Simulation summary

KMg3ZnPAs2 (Pmm2, No. 25) by vdW-DF3-opt1 → energy of formation -0.60 eV/atom
TiCu (Pmma) by HSE06 (remark: doubtful; without LO-TO splitting) → top optical phonon 238 cm-1
RbCs2TeH (P4/mmm, No. 123) by LMBJ → mean electron mass 0.51 m_e
TiWIrAl3 (Amm2) by PBEsol → volume 14.7 Å³/atom
W2AlC (P63/mmc), -2.25% biaxial strain in the (10-10) plane by HSE06 (remark: without LO-TO splitting) → top optical phonon 738 cm-1
MoRhCu (Imm2) by PBEsol → lattice constant a 2.708 Å, lattice constant b 3.757 Å, lattice constant c 7.886 Å, density 10.86 g/cm³, mean distance to the nearest neighbour 2.620 Å
InAl2PAs2 (I-4m2) by M05 → theoretical smallest direct gap 2.901 eV
Y4AsP2Se (P2/m, No. 10) by BEEF-vdW → density of states within about 0.2 eV of the Fermi level 0.227 states/eV per atom, shear modulus (Hill average) 56.40 GPa, Young's modulus (Hill average) 137.4 GPa, Poisson's ratio (Hill average) 0.218, longitudinal speed of sound in a polycrystal 5.587 km/s, transverse speed of sound in a polycrystal 3.353 km/s
Cd3Zn2Te5 (R3m, No. 160), +1.5% axial strain in the [11-20] direction by HSE06 → lattice constant a 4.513 Å, lattice constant c 55.48 Å, density 5.573 g/cm³, mean distance to the nearest neighbour 2.744 Å, shortest distance from Te to its first shell of neighbours 2.662 Å, longest distance from Te to its first shell of neighbours 2.835 Å
CdHg4Te5 (I-4, No. 82) by B1WC → theoretical band gap 0.35 eV; vs lab value: Hg0.8Cd0.2Te (alloy, F-43m): band gap 0.16 eV (298 K, optical absorption)
Cs4Au2SbAs (Amm2, No. 38) by PET-OMat-S (machine-learned potential) → volume 41.4 Å³/atom
Sc2ZrGaC (P4/mmm, No. 123) by HISS → lowest optical phonon at the zone centre (negative if imaginary) 137.8 cm⁻¹
BaLuTe2 (P4/mmm) by r2SCAN → density of states within about 0.2 eV of the Fermi level 0.488 states/eV per atom, mean Fermi velocity 6.023 10⁵ m/s, Drude plasma energy (mean over directions) 3.881 eV, Drude plasma energy (in the basal plane) 3.897 eV, Drude plasma energy (along c) 3.847 eV, resistivity times mean free path, ρλ (mean over directions) 21.70 10⁻¹⁶ Ω m²
SnGe2Si5 (P-42m, No. 111), +1% axial strain in the [001] direction by r2SCAN → energy relative to the unstrained cell 0.761 meV/atom, uniaxial stress, positive in tension 1.139 GPa
TaNi2Cu (Pmmm, No. 47) by OFR2 → volume 12.4 Å³/atom
Ir2PtNiAl2 (P4mm, No. 99) by PBEsol → density of states within about 0.4 eV of the Fermi level 0.788 states/eV per atom
Au2ZnCl4 (I-42m, No. 121) by HSE06 → theoretical band gap 2.37 eV
GeSi5N8 (F-43m, No. 216), at 6 GPa by GFN1-xTB (tight binding) → theoretical band gap 4.13 eV
lead sulfide (P2_1/m, No. 11), at 3 GPa by LDA → volume 25.0 Å³/atom; vs lab value: PbS (Fm-3m) at ambient pressure: volume 25.91 Å³/atom (150 K, diffraction)
SnPtS2TeSe (C2/m) by HSE06+D3(BJ) → theoretical band gap 1.02 eV
15R-zinc sulfide (R3m, No. 160) by PBEsol (remark: without LO-TO splitting) → top optical phonon 338 cm-1; vs lab value: ZnS (F-43m): highest zone-centre phonon 277 cm⁻¹ (Raman scattering at room temperature)
hexagonal Sc3In (P6_3/mmc, No. 194) by HSE12s → volume 23.6 Å³/atom; vs lab value: volume 23.13 Å³/atom (diffraction)
rhombohedral barium titanate (R3m, No. 160) by LDA → theoretical smallest direct gap 2.355 eV; vs lab value: BaTiO3 (P4mm): smallest direct gap 3.05 eV (298 K, optical absorption)
BeHg2Se2Te (Imm2) by CAM-B3LYP → theoretical band gap 3.17 eV
cadmium thioaluminate (P-42m, No. 111) by PBEsol → energy of formation -0.96 eV/atom
hexagonal potassium bismuthide (P6_3/mmc, No. 194) by PBEsol → shear modulus (Hill average) 5.86 GPa, Young's modulus (Hill average) 15.06 GPa, elastic constant C11 21.48 GPa, elastic constant C12 10.90 GPa, elastic constant C13 3.65 GPa, elastic constant C33 26.19 GPa
In5Al2Sb7 (I-4m2, No. 119) by PET-OMat-S (machine-learned potential) → shear modulus (Hill average) 19.67 GPa, Young's modulus (Hill average) 50.66 GPa, elastic constant C11 69.82 GPa, elastic constant C12 17.74 GPa, elastic constant C13 31.40 GPa, elastic constant C33 57.22 GPa
NaLi2BrI2 (I4/mmm, No. 139), at 3 GPa by r2SCAN+D3(BJ) → volume 23.6 Å³/atom
Au3TaS4 (P-43m, No. 215) by r2SCAN → bulk modulus 37 GPa
Cd3Hg3Se2Te4 (Cm) by r2SCAN+rVV10 → volume 32.5 Å³/atom
CuBS2 (I-42d, No. 122), +1% axial strain in the [110] direction by PET-OMat-S (machine-learned potential) → volume 14.3 Å³/atom
3R-WS2 (R3m), at 1.5 GPa by rev-vdW-DF2 → lattice constant a 3.163 Å, lattice constant c 18.11 Å, density 7.874 g/cm³, mean distance to the nearest neighbour 2.412 Å, shortest distance from W to its first shell of neighbours 2.412 Å, longest distance from W to its first shell of neighbours 2.413 Å; vs lab value: WS2 (3R, R3m) at ambient pressure: a = 3.162, c = 18.5 Å, density 7.73 g/cm³